DFT results

compound & symmetry & system & theory & remark & result & expt. \\
\hline
B$_{5}$GaP$_{6}$ & P31m, trigonal & - & GGA-PBEsol & - & formation energy -0.3 eV per atom & - \\
AgW$_{3}$ & P2/m, monoclinic & ε$_{biax}$ = -0.5% in the (001) plane & MACE-MPA-0 (machine-learned potential) & - & strain energy E$_{s}$ 0.925 meV per atom; mean biaxial stress (tension positive) -1.852 GPa & - \\
ordered CuSe$_{0.5}$Te$_{0.5}$ & P$\bar{6}$m2, hexagonal & - & AM05 & - & electronic DOS in a window of about ±0.2 eV centered on the Fermi energy 0.512 states/eV per atom; Fermi-surface average of v$_{F}$ 6.952 10⁵ m/s & - \\
IMgNZn & R3m, rhombohedral & 12 GPa & PBE+D3(BJ) & doubtful: the gap is so narrow that the bands may be crossed or inverted & calculated direct gap E$_{g}$,dir 0.196 eV & - \\
orthorhombic thallous iodide & - & - & r2SCAN+SOC & - & calculated direct gap E$_{g}$,dir 2.156 eV & band gap 2.87 eV (single crystal, 2 K, polarised reflectance) \\
zinc-blende Sn$_{0.5}$Si$_{0.5}$ & - & ε$_{biax}$ = -4.5% in the (111) plane & PBE+D3 & - & calculated direct gap E$_{g}$,dir 0.536 eV & - \\
HfSnSi2O8 & P2 & +1% biaxial strain in the (010) plane & LDA & - & calculated energy band gap 3.1 eV & - \\
TiSnS4 & P-3m1 & - & PBE+D3(BJ) & - & atomic volume 20 Å^3/atom & - \\